compound, symmetry, system, measured, functional, remark, result
Br3 Cl1 Fe1 Mg1, -, isolated sheet, -, r2SCAN meta-GGA, -, max. atomic spin moment ms 3.562 μ_B
Co1 Fe2 Pd1, Cmcm, -, -, DFT (PBEsol), -, formation energy per atom 0.06 eV atom⁻¹
AlB7N8, Fmm2, -, -, r2SCAN+D3(BJ), -, a-axis lattice constant 5.172 angstrom; lattice parameter b 12.91 angstrom; c lattice constant 8.958 angstrom; density 2.384 g/cc; average nearest-neighbor distance ⟨dNN⟩ 1.471 angstrom; shortest Al–neighbor distance in the first coordination shell 1.650 angstrom
zincblende titanium carbide, -, -, -, HSE03, -, calculated bandgap energy 0.92 eV
cubic indium arsenide, F-43m, (001) plane strained biaxially by -4.5%, unstrained InAs (F-43m): volume 27.79 Å³/atom (diffraction), DFT (PBEsol), -, atomic volume 27.0 Å^3/atom
Ba3 O9 Ti2 Zr1, P4/mmm, sheared by +3% between the [110] and [001] axes, -, HSE06 hybrid DFT, -, calculated lowest direct band-gap energy E_dir 3.274 eV
Ca2 O6 Sn1 Zr1, Fm-3m, under 15 GPa, -, rigid-ion Morse (force field), without LO-TO splitting, highest phonon wavenumber at q = 0 (without LO–TO splitting) 1121 1/cm
B1 Ba1 Ga1 H2 O3, P6_3/m, -, -, SevenNet-l3i5+D3(BJ) (machine-learned potential), without LO-TO splitting, highest phonon wavenumber at q = 0 (without LO–TO splitting) 1572 1/cm